First-principles data

Crystal; Symmetry; System; Functional; Remark; Volume [Å³ per atom]; measured
TiVO4; I-4m2; Imm2 starting structure; SevenNet-0 (machine-learned potential); -; 12; -
Ga3AlP3As; Cm; -1.5% biaxial strain in the (001) plane; DFT (PBE); -; 21; -
AuIn; Pm-3m; -; SCAN; -; 20; -
In2AlAs2Sb; Imm2; (010) plane strained biaxially by -2.4%; DFT (PBEsol); -; 28; -
Hf4C3N; R-3m; -; PET-OMat-S (machine-learned potential); -; 12; -
Li2IrGa; F-43m; -; DFT (PBEsol); -; 13; Li2IrGa (Fm-3m): volume = 13.77 Å³/atom (diffraction)
ordered Hf0.6Zr0.4C; R-3m; +1% uniaxial strain parallel to [0001]; DFT (PBE); -; 13; -
LaTaO4; Cmc21; +2.4% biaxial strain in the (001) plane; WC; -; 14; unstrained LaTaO4 (Cmc21): volume = 13.70 Å³/atom (diffraction)
CsCl-type YRh; -; -2.25% uniaxial strain parallel to [001]; DFT (PBEsol); -; 19; unstrained YRh (Pm-3m): volume = 19.77 Å³/atom (diffraction)
PtNi3SiGe3; Pm; (001) plane strained biaxially by -2.4%; DFT (PBEsol); -; 13; -
TaZrSi2; R-3m; -; MACE-MPA-0 (machine-learned potential); -; 18; -
Nd2NiO4; I4/mmm; under 3 GPa; DFT (PBE); not the ground state; 13; Nd2NiO4 (I4/mmm) at ambient pressure: volume = 12.96 Å³/atom (diffraction)
SnBiSbS4; R3m; -; rVV10; -; 26; -
NaBiV2O7; C2; -; PET-OMAD-S (machine-learned potential); -; 15; -
copper zinc tin selenide; I-42m; under 4 GPa; DFT (PBEsol); -; 22; Cu2ZnSnSe4 (I-42m) at ambient pressure: volume = 22.93 Å³/atom (diffraction)
ZrRu2Nb2N5; Imm2; under 10 GPa; DFT (PBE); -; 10; -
In2GaAlO6; P-6m2; -; DFT (PBE); -; 12; -
TiTaNb3Ru5; Pm; -; r2SCAN meta-GGA; -; 15; -
hafnium(IV) silicate; F-43m; (001) plane strained biaxially by -2.25%; DFT (PBE); -; 23; unstrained HfSiO4 (I41/amd): volume = 10.73 Å³/atom (diffraction)
silicon diphosphate; P6_3/m; (0001) plane strained biaxially by -1%; DFT (PBEsol); -; 12; unstrained SiP2O7 (P21/c): volume = 10.88 Å³/atom (diffraction)
Ni; Fm-3m; started as Fmmm; DFT (PBE); -; 11; volume = 10.94 Å³/atom (diffraction)
CdLaYO4; I4mm; -; SevenNet-0 (machine-learned potential); -; 15; -
NaLiIr2O4; P2/m; (010) plane strained biaxially by -2.4%; DFT (PBE); -; 11; -
CoCuSb6; Pmn2_1; +3% uniaxial strain parallel to [010]; DFT-LDA; -; 23; -